Simulation summary

At the GGA-PBEsol level, GeTeF6 (R-3, no. 148) shows an elastic Debye temperature θ_D of 302.0 K. According to r²SCAN, LiNbO3-type magnesium metatitanate (R3c, no. 161) ((0001) in-plane biaxial strain of +1%) has an atomic volume of 10.3 A^3/atom. When unstrained MgTiO3 (R-3) is measured, the volume is 10.25 Å³/atom (diffraction). According to PET-OMat-S (machine-learned potential), the titanium gallium carbide Ti6Ga2C (P4/mmm, no. 123) has a lowest optical phonon frequency at Γ (imaginary shown as negative) of 132.3 cm-1. According to LDA, Cu2CrGeSe4 (I-42m, no. 121) has a total magnetic moment per atom of 0.50 μB per atom.